Computed values

evGW0 predicts that orthorhombic KInTe2O6 in Pnma, No. 62 (at the r²SCAN equilibrium geometry) has a theoretical band gap of 5.26 eV.
DFT-LDA gives spinel CdCr2S4 in Fd-3m (remark: of the electrons alone, at long wavelengths) a refractive index of 3.59 and a birefringence of 0.000. Measurements on CdCr2S4 (Fd-3m) find a refractive index of 3.57 (polycrystal, at 633 nm, hot-pressed).
DFT-LDA gives orthorhombic K3SbS4 a volume of 26.4 Å³/atom. In the lab, it shows a volume of 29.12 Å³/atom (diffraction).
optB88-vdW predicts that orthorhombic HgCs2Cl4 in Pnma, No. 62 has an elastic constant C33 of 16.3 GPa, an elastic constant C44 of 1.1 GPa and an elastic constant C66 of 1.6 GPa.
PBE0 gives monoclinic Ca4LaO10B3 in Cm, No. 8 a lattice constant a of 8.154 Å, a lattice constant b of 16.072 Å, a lattice constant c of 3.632 Å and a cell angle β of 101.46 degrees. When it is measured, a = 8.168, b = 16.081, c = 3.63 Å (X-ray diffraction, on the paper's own axes).
PBE0 predicts that bcc Rb has a volume of 94.3 Å³/atom. As measured, it has a volume of 87.10 Å³/atom (5 K, diffraction).
PBE0 gives LaNiC2 in Amm2 a lattice constant a of 3.962 Å, a lattice constant b of 4.530 Å and a lattice constant c of 6.154 Å. As measured, it has a = 3.96, b = 4.564, c = 6.203 Å (orthorhombic Amm2, powder XRD, on the paper's own axes).
r2SCAN+rVV10, corrected for spin-orbit coupling predicts that B2 IrLu in Pm-3m, No. 221 has a formation energy of -1.00 eV/atom. As measured, it has a formation enthalpy of -171 kJ/mol (298 K, high temperature calorimetry).
hybrid DFT (HSE06) predicts that monoclinic Ba2B6O13H4 in P2_1, No. 4 has a theoretical least direct gap of 7.14 eV.
DFT (PBEsol) predicts that orthorhombic CsOH in Cmc2_1, No. 36 has a volume of 17.5 Å³/atom.
r2SCAN+rVV10 gives orthorhombic PtPr in Pnma, No. 62 a lattice constant a of 7.391 Å, a lattice constant b of 4.583 Å and a lattice constant c of 5.729 Å.
DFT (r2SCAN) predicts that hcp Lu has a longitudinal speed of sound of 3.13 km/s, a transverse speed of sound of 1.92 km/s and a Debye temperature of 204 K. In experiments on it, the longitudinal speed of sound is 2.765 km/s (293 K), the transverse speed of sound is 1.574 km/s (293 K) and the Debye temperature is 190 K (low-temperature limit).